Calculated properties

According to r²SCAN and PBEsol+U, Ba2Tb2Cu2Ti2O11 (P4/mmm) (remark: has imaginary modes) has a clamped-ion dielectric permittivity ε(∞) of 6.57, a real part of the refractive index of 2.56, a birefringence of 0.360, a R (below E_g) of 0.192, an electronic polarizability α_e of 36.5 Å³ per formula unit and a highest longitudinal-optic (LO) polar mode frequency of 790 cm⁻¹. According to r2SCAN, Cd2GeSiP4 (I-4) has a clamped-ion dielectric permittivity ε(∞) of 10.2, an ionic part of the relative permittivity of 2.48, a real part of the refractive index of 3.19, a birefringence of 0.011, a R (below E_g) of 0.274 and an electronic polarizability α_e of 31.5 Å³ per formula unit. At the r2SCAN level, CaAsP (C2) shows a clamped-ion dielectric permittivity ε(∞) of 11.9, an ionic part of the relative permittivity of 5.41, a real part of the refractive index of 3.45, a birefringence of 0.685, a R (below E_g) of 0.303 and an electronic polarizability α_e of 12.9 Å³ per formula unit. According to HSE06, orthorhombic LaFeO3 (Pnma) has a clamped-ion dielectric permittivity ε(∞) of 5.23, a real part of the refractive index of 2.29, a birefringence of 0.031, a R (below E_g) of 0.153 and an electronic polarizability α_e of 8.53 Å³ per formula unit. According to HSE06, Ba3Cu2Al2F16 (P21) has a clamped-ion dielectric permittivity ε(∞) of 2.26, a real part of the refractive index of 1.50, a birefringence of 0.015, a R (below E_g) of 0.040 and an electronic polarizability α_e of 21.8 Å³ per formula unit. At the HSE06 level, Bi2OSe2 (Ibam) shows a clamped-ion dielectric permittivity ε(∞) of 12.7, a real part of the refractive index of 3.56, a birefringence of 0.615, a R (below E_g) of 0.315 and an electronic polarizability α_e of 23.0 Å³ per formula unit. According to r2SCAN, Cs2LiAsO4 (Cmc21) has a clamped-ion dielectric permittivity ε(∞) of 2.75, an ionic part of the relative permittivity of 5.00, a real part of the refractive index of 1.66, a birefringence of 0.008, a R (below E_g) of 0.061 and an electronic polarizability α_e of 13.2 Å³ per formula unit. Measurements on SiC (moissanite) find a refractive index of 2.65 (single crystal, synthetic gemstone). Measurements on SiC (phase not stated) find an electronic permittivity of 6.5 and a size of the birefringence of 0.043 (single crystal, at 589 nm). According to r2SCAN, 14H-SiC (P3m1) has a clamped-ion dielectric permittivity ε(∞) of 6.60, an ionic part of the relative permittivity of 3.31, a real part of the refractive index of 2.57, a birefringence of 0.034, a R (below E_g) of 0.193 and an electronic polarizability α_e of 3.21 Å³ per formula unit. According to HSE06, Cs3SbO4 (Pnma) has a clamped-ion dielectric permittivity ε(∞) of 2.77, a real part of the refractive index of 1.66, a birefringence of 0.005, a R (below E_g) of 0.062 and an electronic polarizability α_e of 17.6 Å³ per formula unit. When HIO3 (P212121) is measured, the refractive index is 1.95 (at 589 nm, biaxial crystal) and the size of the birefringence is 0.1371 (α, single crystal, at 1064 nm). According to HSE06, alpha-HIO3 has a clamped-ion dielectric permittivity ε(∞) of 3.85, a real part of the refractive index of 1.96, a birefringence of 0.158, a R (below E_g) of 0.105 and an electronic polarizability α_e of 6.95 Å³ per formula unit. In the lab, Al2TiO5 (Cmcm) shows a refractive index of 2.04 (orthorhombic, at 589 nm, greatest principal value). According to HSE06, beta-Al2TiO5 (Cmcm) has a clamped-ion dielectric permittivity ε(∞) of 3.61, a real part of the refractive index of 1.90, a birefringence of 0.092, a R (below E_g) of 0.096 and an electronic polarizability α_e of 9.02 Å³ per formula unit. According to HSE06, Mg3V4(PO4)6 (P-1) has a clamped-ion dielectric permittivity ε(∞) of 3.12, a real part of the refractive index of 1.77, a birefringence of 0.041, a R (below E_g) of 0.077 and an electronic polarizability α_e of 40.2 Å³ per formula unit. According to r²SCAN and r²SCAN+rVV10, LaGaSe2 (Cm) has a clamped-ion dielectric permittivity ε(∞) of 11.5, an ionic part of the relative permittivity of 10.5, a real part of the refractive index of 3.40, a birefringence of 0.341, a R (below E_g) of 0.297 and an electronic polarizability α_e of 18.4 Å³ per formula unit. According to r²SCAN and r²SCAN+rVV10, W3Se2S4 (P3m1) has a clamped-ion dielectric permittivity ε(∞) of 10.6, an ionic part of the relative permittivity of 0.06, a real part of the refractive index of 3.26, a birefringence of 1.405, a R (below E_g) of 0.281 and an electronic polarizability α_e of 31.9 Å³ per formula unit. When PbAl(OH)2F3 (P-1) is measured, the refractive index is 1.691 (at 589 nm, greatest principal value, optical mineralogy). According to r²SCAN and r²SCAN+rVV10, PbAl(OH)2F3 (P-1) has a clamped-ion dielectric permittivity ε(∞) of 2.86, an ionic part of the relative permittivity of 8.32, a real part of the refractive index of 1.69, a birefringence of 0.046, a R (below E_g) of 0.066 and an electronic polarizability α_e of 8.85 Å³ per formula unit. Experiment gives V2O5 (Pmmn) an electronic permittivity of 4 and a refractive index of 2.42. At the HSE06 level, alpha-V2O5 (Pmmn) shows a clamped-ion dielectric permittivity ε(∞) of 4.71, a real part of the refractive index of 2.17, a birefringence of 0.411, a R (below E_g) of 0.136 and an electronic polarizability α_e of 11.4 Å³ per formula unit. According to r²SCAN and HSE06, Sr2GdCu2GaO7 (Ima2) has a clamped-ion dielectric permittivity ε(∞) of 4.18, an ionic part of the relative permittivity of 9.74, a real part of the refractive index of 2.04, a birefringence of 0.146, a R (below E_g) of 0.118 and an electronic polarizability α_e of 20.8 Å³ per formula unit. At the HSE06 level, Cs2CoSe2 (Ibam) shows a clamped-ion dielectric permittivity ε(∞) of 4.20, a real part of the refractive index of 2.05, a birefringence of 0.241, a R (below E_g) of 0.118 and an electronic polarizability α_e of 21.1 Å³ per formula unit. At the HSE06 level, MgInGaSe4 (I-4) shows a clamped-ion dielectric permittivity ε(∞) of 5.65, a real part of the refractive index of 2.38, a birefringence of 0.047, a R (below E_g) of 0.166 and an electronic polarizability α_e of 27.4 Å³ per formula unit. According to HSE06, CoPO3F·3H2O (P-1) has a clamped-ion dielectric permittivity ε(∞) of 2.39, a real part of the refractive index of 1.55, a birefringence of 0.046, a R (below E_g) of 0.046 and an electronic polarizability α_e of 9.93 Å³ per formula unit. According to HSE06, TiVO4 (P21/c) has a clamped-ion dielectric permittivity ε(∞) of 6.87, a real part of the refractive index of 2.62, a birefringence of 0.052, a R (below E_g) of 0.201 and an electronic polarizability α_e of 9.60 Å³ per formula unit. According to HSE06, NbVF6 (Fm-3m) has a clamped-ion dielectric permittivity ε(∞) of 2.69, a real part of the refractive index of 1.64, a birefringence of 0.000, a R (below E_g) of 0.059 and an electronic polarizability α_e of 11.3 Å³ per formula unit. At the r²SCAN and HSE06 level, Gd3MnAlS7 (P63) shows a clamped-ion dielectric permittivity ε(∞) of 6.36, an ionic part of the relative permittivity of 10.1, a real part of the refractive index of 2.52, a birefringence of 0.019, a R (below E_g) of 0.187 and an electronic polarizability α_e of 38.9 Å³ per formula unit. At the HSE06 level, Cu3TaTeSe2S (Cm) shows a clamped-ion dielectric permittivity ε(∞) of 6.22, a real part of the refractive index of 2.49, a birefringence of 0.081, a R (below E_g) of 0.183 and an electronic polarizability α_e of 28.1 Å³ per formula unit. According to HSE06, Zn2P2S7 (C2) has a clamped-ion dielectric permittivity ε(∞) of 5.02, a real part of the refractive index of 2.24, a birefringence of 0.123, a R (below E_g) of 0.147 and an electronic polarizability α_e of 32.6 Å³ per formula unit. At the HSE06 level, CaLaON (P4/mmm) shows a clamped-ion dielectric permittivity ε(∞) of 5.51, a real part of the refractive index of 2.35, a birefringence of 0.210, a R (below E_g) of 0.162 and an electronic polarizability α_e of 9.54 Å³ per formula unit. At the r2SCAN level, Ca2MgO3 (P-3m1) shows a clamped-ion dielectric permittivity ε(∞) of 3.45, an ionic part of the relative permittivity of 10.2, a real part of the refractive index of 1.86, a birefringence of 0.001, a R (below E_g) of 0.090 and an electronic polarizability α_e of 7.89 Å³ per formula unit. According to r2SCAN, CuScS2 (P3m1) has a clamped-ion dielectric permittivity ε(∞) of 9.35, an ionic part of the relative permittivity of 8.72, a real part of the refractive index of 3.06, a birefringence of 0.001, a R (below E_g) of 0.257 and an electronic polarizability α_e of 12.7 Å³ per formula unit. At the r²SCAN and HSE06 level, LaPdIrO6 (P-31c) shows a clamped-ion dielectric permittivity ε(∞) of 6.45, an ionic part of the relative permittivity of 11.2, a real part of the refractive index of 2.54, a birefringence of 0.573, a R (below E_g) of 0.189 and an electronic polarizability α_e of 18.8 Å³ per formula unit. At the r²SCAN and PBEsol+U level, NdCrS3 (Pnma) shows a clamped-ion dielectric permittivity ε(∞) of 12.0, an ionic part of the relative permittivity of 9.00, a real part of the refractive index of 3.47, a birefringence of 0.361, a R (below E_g) of 0.305 and an electronic polarizability α_e of 18.0 Å³ per formula unit. According to HSE06, Li2O2 (Immm) has a clamped-ion dielectric permittivity ε(∞) of 2.55, a real part of the refractive index of 1.60, a birefringence of 0.230, a R (below E_g) of 0.053 and an electronic polarizability α_e of 2.74 Å³ per formula unit. In the lab, Ge3N4 (Fd-3m) shows a refractive index of 2.4 (Brillouin scattering combined with laser ultrasonics). At the r2SCAN level, Ge3N4 (I-43d) shows a clamped-ion dielectric permittivity ε(∞) of 5.31, an ionic part of the relative permittivity of 5.81, a real part of the refractive index of 2.30, a birefringence of 0.000, a R (below E_g) of 0.156 and an electronic polarizability α_e of 11.1 Å³ per formula unit.